At the MVS level, Ti$_{2}$Al$_{2}$O$_{7}$ in C2/c (+2.25% uniaxial strain along [001]) shows a calculated smallest direct gap of 4.412 eV.
At the GGA-PBEsol level, MoSnCu$_{6}$S$_{8}$ in F$\bar{4}$3m (at 8 GPa) shows a calculated smallest direct gap of 0.675 eV.
According to r2SCAN+D3(BJ), In2SSeTe in Pm has a calculated smallest direct gap of 0.667 eV.
In experiments on unstrained C18H10Cl2O2S2 (P-1), the optical gap is 2.08 eV (295 K, optical spectroscopy). According to DD-PBE0, C18H10Cl2O2S2 in P-1 (+1.5% uniaxial strain along [100], other dimensions held) has a calculated smallest direct gap of 2.985 eV.
According to HSE, Zn$_{2}$LuSbO$_{6}$ in R3 has a calculated smallest direct gap of 4.078 eV and a direction-averaged hole mass m$_{h}$ (harmonic mean) of 2.809 m_0.
According to evGW0@r2SCAN, Ga$_{2}$TeS in R3m has a calculated smallest direct gap of 1.698 eV.
According to HISS, Hg$_{3}$CdS$_{4}$ in P$\bar{4}$3m has a calculated smallest direct gap of 1.237 eV and a direction-averaged hole mass m$_{h}$ (harmonic mean) of 0.246 m_0.
According to RS-DDH, ScBr2I in C2/m (-1.2% biaxial strain in the (001) plane) has a calculated smallest direct gap of 4.404 eV.
At the HSE level, MgAl2O4 in Cmcm (+2.4% biaxial strain in the (001) plane) shows a calculated smallest direct gap of 6.713 eV.
According to GLLB-SC, high-temperature BaSiO$_{3}$ (-1.2% biaxial strain in the (100) plane) has a calculated smallest direct gap of 8.823 eV.
According to GGA-PBEsol, Ag2SiO3 in P212121 (-0.75% biaxial strain in the (001) plane) has a calculated smallest direct gap of 0.577 eV.
According to evGW0@PBEsol, Rb$_{2}$AsGeH in P2$_{1}$/m has a calculated smallest direct gap of 1.146 eV.
At the HSE level, CdSn$_{4}$S$_{4}$Te in I4/m shows a calculated smallest direct gap of 1.160 eV.
At the r2SCAN+D3(BJ) level, C$_{6}$H$_{3}$I$_{3}$ in P2$_{1}$2$_{1}$2$_{1}$ (at 3 GPa) shows a calculated smallest direct gap of 2.894 eV.
According to r²SCAN, CsGaCl3 in Fm-3m has a calculated smallest direct gap of 2.687 eV.
At the HSE level, orthorhombic VInO$_{4}$ (+3% biaxial strain in the (001) plane) shows a calculated smallest direct gap of 4.742 eV, an E(ε) − E(0) of 14.53 meV/atom and an average in-plane stress (tensile positive) of 5.643 GPa.
According to HSE06+D3(BJ), C$_{8}$H$_{8}$BrNSe$_{2}$ in P2$_{1}$ (at 2 GPa) has a calculated smallest direct gap of 2.260 eV.
According to r²SCAN, LiNaGeTeO$_{6}$ in R3 (-2% biaxial strain in the (0001) plane) has a calculated smallest direct gap of 4.448 eV.
At the PBE0-1/3 level, SrHOCl in C2/m shows a calculated smallest direct gap of 7.941 eV.
At the GGA-PBEsol level, TlKO in C2/m (-3.6% uniaxial strain along [010], other dimensions held) shows a calculated smallest direct gap of 1.759 eV.
At the HSE level, MgSn$_{2}$Pb$_{2}$Se$_{5}$ in R3m shows a calculated smallest direct gap of 0.422 eV.
At the HSE level, CoOF in P4$_{1}$2$_{1}$2 (spins 90° spiral) shows a calculated smallest direct gap of 1.894 eV, a max. atomic spin moment m$_{s}$ of 1.759 μ_B and an energy relative to the state initialized with parallel spins of -15.98 meV per Co atom.
According to GGA-PBEsol, Cd$_{3}$Hg$_{2}$S$_{4}$Se in I$\bar{4}$m2 has a calculated smallest direct gap of 0.231 eV.
At the LDA level, Mg$_{2}$In$_{2}$O$_{5}$ in P$\bar{3}$m1 shows a calculated smallest direct gap of 1.940 eV.
At the RS-DDH level, C$_{2}$H$_{9}$N$_{4}$O$_{4}$Sb in Cc shows a calculated smallest direct gap of 6.322 eV.
According to HSE, InScY$_{2}$Na$_{4}$S$_{8}$ in C2/m (on the lattice of Na4Y2ScInSe8) has a calculated smallest direct gap of 2.021 eV.
At the GGA-PBEsol level, Cs$_{6}$TeSO$_{8}$F$_{2}$ in F$\bar{4}$3m (+3% biaxial strain in the (111) plane) shows a calculated smallest direct gap of 2.270 eV.
At the HSE03 level, SnPb$_{3}$S$_{4}$ in C2/c (-0.5% uniaxial strain along [001]) shows a calculated smallest direct gap of 0.344 eV.
At the r²SCAN level, Sr2ZrSnO6 in P4/mmm shows a calculated smallest direct gap of 3.749 eV.
At the r²SCAN level, MgCd$_{3}$S$_{2}$Te$_{2}$ in Pmm2 (-1.6% biaxial strain in the (100) plane) shows a calculated smallest direct gap of 1.214 eV.
According to HSE, Cu$_{3}$TlSe$_{2}$ in C2/m has a calculated smallest direct gap of 1.121 eV.
At the HSE level, VSc$_{2}$AsO$_{8}$ in Amm2 shows a calculated smallest direct gap of 4.843 eV.